First-principles data

| Formula | Symmetry | Theory | Result | measured |
|---|---|---|---|---|
| Cs3GaBr4 | Pmn21 | r²SCAN+rVV10 | Cs 5p orbital occupancy per atom 6.0; barycentre of the filled part of the Cs 5p band referenced to the valence band edge E_v -7.57 eV; Ga 4s orbital occupancy per atom 1.9; barycentre of the filled part of the Ga 4s band referenced to the valence band edge E_v -3.02 eV; Ga 4p orbital occupancy per atom 1.0; Br 4p orbital occupancy per atom 5.7 | - |
| AuInGa4 | C2/m | r2SCAN | spectral width of the indefinite-permittivity range 0.00 eV; ⟨ε_2^inter⟩ (800–2500 nm) 91 | - |
| MnTi6S12 | C2/m | r2SCAN | Mn 3d orbital occupancy per atom 5.3; occupied Mn 3d band center relative to the Fermi level -3.57 eV; Ti 3d orbital occupancy per atom 2.7; occupied Ti 3d band center relative to the Fermi level -3.58 eV; S 3p orbital occupancy per atom 4.6; occupied S 3p band center relative to the Fermi level -3.65 eV | - |
| V6AuGa | Pm-3 | r2SCAN | V_zz at the V nucleus -1.20 ×10²¹ V/m²; (V_xx − V_yy)/V_zz at the V site 0.42; modulus of the vanadium nuclear quadrupole coupling e²Qq/h 1.50 MHz; highest V NQR frequency 0.317 MHz; V_zz at the Ga nucleus 0.89 ×10²¹ V/m²; (V_xx − V_yy)/V_zz at the Ga site 0.00 | - |
| La2Mg4CoCu | Amm2 | r2SCAN | elastic constant C44 24.4 GPa; elastic constant C55 30.9 GPa; elastic constant C66 43.6 GPa | - |
| La2Rh4ZnGa3 | P-4m2 | r2SCAN | lanthanum 5d density of states at the Fermi energy per eV per lanthanum atom 0.54; lanthanum 4f density of states at the Fermi energy per eV per lanthanum atom 0.061; rhodium 4d density of states at the Fermi energy per eV per rhodium atom 0.34; zinc 3d density of states at the Fermi energy per eV per zinc atom 0.010; gallium 4s density of states at the Fermi energy per eV per gallium atom 0.056; gallium 4p density of states at the Fermi energy per eV per gallium atom 0.41 | - |
| LaPd2Cu3 | P6/mmm | r2SCAN | average Bader volume of La 20.8 Å³; average Bader volume of Pd 17.8 Å³; average Bader volume of Cu 14.5 Å³ | - |
| FeCo5In4 | P4/mmm | r2SCAN | In 5p orbital occupancy per atom 2.4; occupied In 5p band center relative to the Fermi level -4.01 eV | - |
| Ba2TeF2 | I4/mmm | r²SCAN+rVV10 | Pugh's ductility index (B/G) 1.99; speed of sound (longitudinal) 3.67 km/s; shear wave velocity 2.01 km/s; average sound velocity 2.25 km/s; θ_D 225 K; minimum lattice thermal conductivity 0.48 W m-1 K-1 | - |
| Zr3PtC | Cmcm | r2SCAN | zirconium 4d density of states at the Fermi energy per eV per zirconium atom 0.62; platinum 5d density of states at the Fermi energy per eV per platinum atom 0.21; carbon 2p density of states at the Fermi energy per eV per carbon atom 0.084 | - |
| Rb2VSeS2 | C2/m | r²SCAN+rVV10 | average electron effective mass 2.70 m_0 | - |
| KEuCr2O8 | C2/m | r2SCAN | modulus of the chromium nuclear quadrupole coupling e²Qq/h 3.99 MHz; highest Cr NQR frequency 2.21 MHz | - |
| lithium aluminum iodide | I-4 | r²SCAN+rVV10 shifted to the HSE06 gap | photon energy hν at the 1 per micron onset of direct absorption 4.75 eV; calculated optical absorption onset relative to E_g 0.19 eV; photon energy hν at the 10 per micron onset of direct absorption 4.93 eV; coefficient of direct absorption for 589 nm light 0.00 per μm; photovoltaic efficiency limit of a 0.5 μm film from direct optical transitions 0.0 % | - |
| α-nitrate of potash | - | r2SCAN | average volume per atom 15.5 Å^3/atom | volume 15.96 Å³/atom (298 K, diffraction) |
| BaMn(SeO4)2 | R-3 | r²SCAN+U | magnetic moment per atom 0.42 μB/atom | - |
| NaAg2InCl6 | R3 | r²SCAN+rVV10 shifted to the HSE06 gap | photon energy hν at the 1 per micron onset of direct absorption 4.11 eV; calculated optical absorption onset relative to E_g 0.64 eV; photon energy hν at the 10 per micron onset of direct absorption 4.83 eV; coefficient of direct absorption for 589 nm light 0.00 per μm; photovoltaic efficiency limit of a 0.5 μm film from direct optical transitions 0.1 % | - |